Simulation summary

With revPBE0+SOC, we obtain for ThCdNAs [#166] (+0.75% [112̄0] uniaxial strain) a theoretical smallest direct gap of 1.792 eV, a ΔE vs. the undeformed cell of 0.445 meV atom⁻¹ and a σ (uniaxial, tension positive) of 0.908 GPa.
Calculations on ZnCd2Se3 [P3m1] (-3% uniaxial strain along [0001]) with RS-DDH yield a theoretical smallest direct gap of 1.675 eV. Experiment gives unstrained ZnCd2Se3 (alloy, P63mc) a band gap of 1.99 eV (295 K, photoluminescence).